Calculated properties

When monoclinic W3TiGe8 in Pm is calculated with PW91, the mean density of states in a window of roughly ±0.4 eV centred on E_F is 0.328 states/eV per atom.

When the (110) surface of zinc-blende HgSe in F-43m (19.9 Å film) is calculated with r²SCAN, the electron affinity χ is 5.35 eV.

When the (11-20) surface of GaAl2PAs2 in P3m1 (4.0 Å film) is calculated with LDA, the electron affinity χ is 3.82 eV.

We ran GGA-PBEsol on TiSi5C6 in P3m1 and found that its lattice constant a is 3.114 Å and its unit-cell parameter c is 15.38 Å.

We ran WC on half-Heusler PbAuY and found that its mean density of states in a window of roughly ±0.2 eV centred on E_F is 0.080 states/eV per atom.

We ran GGA-PBEsol on monoclinic CoIrSi2(001) in P21 (thickness t = 13.9 Å) (remark: doubtful: it includes the strain energy of another functional's geometry) and found that its surface energy σ is 1.83 J m⁻².

We ran GGA-PBEsol on a neutral V(Pb) center in tetragonal perovskite lead(II) titanate (30 atoms per supercell, pure elements as reference) and found that its defect formation enthalpy ΔH_f is 4.13 eV.

When a Pd(Li) center in cubic LiAu3 in Pm-3m (dopant: Pd, 12.5%) is calculated with r²SCAN, the lattice constant a is 4.034 Å, the doped-site bond distance d_avg, averaged over the 12 nearest neighbours is 2.874 Å and the relative change in mean atomic volume is 0.755 %.

When triclinic NbTa6SbN8O8 in P1 is calculated with r²SCAN, the atomic volume is 13.5 Å³/atom.

We ran LDA on C49-titanium disilicide(001) (thickness t = 3.6 Å) (remark: doubtful) and found that its mean density of states in a window of roughly ±0.2 eV centred on E_F is 0.692 states/eV per atom.

We ran GGA-PBE on 4H-metallic silver(0001) (thickness t = 7.3 Å) and found that its nearest-neighbor distance averaged over all atoms is 2.919 Å, its separation of the film's two opposite outermost atomic planes is 4.784 Å and its smallest interatomic separation is 2.919 Å.

When B2 RhMg(110) (thickness t = 6.6 Å) is calculated with GGA-PBE, the nearest-neighbor distance averaged over all atoms is 2.663 Å, the separation of the film's two opposite outermost atomic planes is 4.501 Å and the smallest interatomic separation is 2.621 Å.

We ran GFN1-xTB (tight binding) on Cr substituting for Mo (site 2 of 2) in Mo3WS8 in Imm2 (1 in 6) (remark: doubtful: it relaxed to a cell whose proportions differ from the given one's by over 8%) and found that its theoretical widest DOS gap near the Fermi level E_F is 0.479 eV and its theoretical HOMO-LUMO energy gap ΔE_HL is 0.479 eV.

We ran HSE06@PBE on a 2D form of trigonal molybdenum sulfoselenide in P-3m1 (2 layers thick) and found that its theoretical band-gap energy is 1.71 eV. As measured, MoSeS (P3m1) has an optical gap of 1.68 eV (film, 1 layer, photoluminescence).

We ran GGA-PBEsol on cubic cobalt monogermanide(110) in Pm-3m (thickness t = 8.2 Å) and found that its magnetization M is 0.15 μ_B/atom.

When a 2D form of Ga2TeSe is calculated with BLYP, the IP is 5.08 eV.

We ran GGA-PBE on the (001) surface of baddeleyite-type TiO2 in P21/c (9.9 Å film) and found that its electron affinity χ is 4.98 eV. In the lab, TiO2 (phase not stated) shows an electron affinity of 4.1 eV.

When Br substituting for S in a sheet of WS2 (1 in 24) is calculated with GGA-PBE (remark: doubtful: the moment doesn't fit the electron count, so bands are partly filled on this k-mesh), the net spin magnetization integrated over the cell is 0.556 Bohr magnetons and the maximum local spin moment is 0.101 Bohr magnetons.

We ran revPBE on trigonal Ga6N5As in P3m1 (remark: doubtful: it includes the strain energy of another functional's geometry) and found that its enthalpy of formation is -0.14 eV/atom.

We ran GGA-PBEsol on the (11-20) surface of alpha-LiGaO2 in R-3m (4.3 Å film) and found that its electron affinity χ is 3.34 eV.

We ran rev-vdW-DF2 on a sheet of 1T-TiSSe in P3m1 (1 layer) and found that its workfunction is 5.63 eV.

When Mg3ICl5 in P31m is calculated with LDA, the enthalpy of formation is -1.97 eV/atom.

We ran r²SCAN on monoclinic Al6NbHf(010) in C2/m (thickness t = 3.9 Å) (remark: doubtful: it includes the strain energy of another functional's geometry) and found that its surface energy σ is 1.99 J m⁻².

We ran LDA on orthorhombic ZrHf2C3(001) in Immm (thickness t = 4.9 Å) and found that its surface energy σ is 4.18 J m⁻².